DFT results

| Compound | Space group | System | Theory | Result | experiment |
|---|---|---|---|---|---|
| langasite-type La3Ga5SnO14 | - | - | HSE06 | cell parameter a 8.281 Å; cell parameter along the c axis 5.164 Å; theoretical density 6.000 g/cm^3; average nearest-neighbor distance ⟨d_NN⟩ 1.925 Å; avg. distance from Ga to its 4 NNs 1.849 Å | a = 8.251, c = 5.146 Å (structure refinement) |
| LiGeBiTe3 | P3m1 | Sb substituting for Bi, 1 in 4 | r²SCAN | cell parameter a 4.308 Å; cell parameter along the c axis 10.77 Å; average distance from the dopant site to its 6 nearest neighbors 3.089 Å; per-atom volume change ΔV/V_0 -0.735 % | - |
| GeAs2Te4 | R-3m, no. 166 | - | r2SCAN+rVV10 | cell parameter a 4.088 Å; cell parameter along the c axis 40.43 Å | a = 4.083, c = 40.38 Å (trigonal) |
| BiSb2Te3 | P-3m1, no. 164 | substitutional Se impurity at the Te site (next to 3 Sb), 1 in every 24 substituted | r2SCAN+D3(BJ) | cell parameter a 4.332 Å; cell parameter along the c axis 24.33 Å; average distance from the dopant site to its 3 nearest neighbors 2.837 Å; per-atom volume change ΔV/V_0 -0.570 % | - |